## K2WCl6 (Fm-3m)
DFT-PBEsol results
cell volume per atom: 25.2 A^3/atom

## ordered InP0.5As0.5 (#160), ε_biax = +2.4% in the (11-20) plane
GFN1-xTB (tight binding) results
cell volume per atom: 27.9 A^3/atom

## AuSbS2 (#12), under 1.5 GPa pressure
PET-MAD-S 1.6 (machine-learned potential) results
cell volume per atom: 20.9 A^3/atom

## ordered In0.5Ga1.5O3 (#146), ε_biax = -1.2% in the (0001) plane
DFT-PBEsol results
cell volume per atom: 10.3 A^3/atom

## FeAg (#166), ε_biax = +0.8% in the (10-10) plane
DFT-PBE results
cell volume per atom: 15.3 A^3/atom

## orthorhombic perovskite sodium tantalate (#62)
DFT-PBEsol results
cell volume per atom: 11.8 A^3/atom
experimental value: volume = 11.74 Å³/atom (diffraction)

## Cd2HgTe3 (#44)
Stillinger-Weber (force field) results
cell volume per atom: 33.9 A^3/atom

## Hf3Zr2C2N3 (#8)
DFT-PBE results
cell volume per atom: 12.2 A^3/atom

## 8H-zinc sulfide, ε_biax = +2.4% in the (0001) plane
DFT-r2SCAN results
cell volume per atom: 20.2 A^3/atom
experimental value: unstrained ZnS (8-layer polytype, P63mc): volume = 19.71 Å³/atom (diffraction)

## cubic perovskite PbSnO3 (Pm-3m), started as Pmmm
DFT-PBE results
cell volume per atom: 14.1 A^3/atom
experimental value: PbSnO3 (Fd-3m): volume = 15.39 Å³/atom (diffraction)

## ilmenite TiFeO3, ε_biax = +2.4% in the (0001) plane
DFT-PBE results
cell volume per atom: 10.8 A^3/atom
experimental value: unstrained TiFeO3 (R-3): volume = 10.53 Å³/atom (diffraction)

## Ti4CN3 (#166), ε_biax = +0.75% in the (0001) plane
PET-OMAD-S (machine-learned potential) results
cell volume per atom: 9.5 A^3/atom

## manganese metasilicate (#148)
DFT-PBEsol results
cell volume per atom: 9.4 A^3/atom
experimental value: MnSiO3 (P-1): volume = 11.60 Å³/atom (diffraction)

## ordered Ta0.5Nb0.5P (#44), ε_biax = +1% in the (010) plane
DFT-r2SCAN results
cell volume per atom: 16.0 A^3/atom

## Fe4S2TeSe (P-6m2)
DFT-PBEsol results
cell volume per atom: 13.5 A^3/atom

## Sn4S3Se (Imm2), -3% uniaxial strain along [100]
rev-vdW-DF2 results
cell volume per atom: 24.5 A^3/atom